{"compound": "V2WSi2", "system": "thin film exposing the (100) face, thickness: approx. 10 Å, indexing: ordered cell, substitution: Mo for outermost V", "method": "GGA-PBEsol", "theoretical bandgap energy [eV]": 0.00}
{"compound": "(10-10) Ir5Co surface", "space_group": "P-62m, hexagonal", "system": "4.0 Å thick film", "method": "r2SCAN meta-GGA", "remark": "not the ground state", "theoretical bandgap energy [eV]": 0.00}
{"compound": "Zr2TiNb2N5", "space_group": "I4mm, tetragonal", "method": "HSE06 hybrid DFT", "theoretical bandgap energy [eV]": 0.00}
{"compound": "MgZn2O3", "space_group": "Cc", "system": "(010) surface, 4.8 Å film", "method": "HISS", "theoretical bandgap energy [eV]": 4.25, "observed": "MgZn2O3 (alloy, P63mc): band gap 3.99 eV (film, optical transmission)"}
{"compound": "ZnCd5Se3Te3", "space_group": "Pm", "method": "HSE06 hybrid DFT", "theoretical bandgap energy [eV]": 1.10}
{"compound": "Rb2H2Te", "space_group": "C2/c, monoclinic", "method": "r2SCAN meta-GGA", "theoretical bandgap energy [eV]": 3.53}
{"compound": "ordered SnSe1.5Te0.5", "space_group": "Pmn2_1, orthorhombic", "method": "HSE12s", "theoretical bandgap energy [eV]": 0.29}
{"compound": "BaCo2Si2", "system": "thin film exposing the (101) face, thickness: approx. 11 Å, indexing: ordered cell, substitution: Pb for outermost Si", "method": "HSE06 hybrid DFT", "theoretical bandgap energy [eV]": 0.00}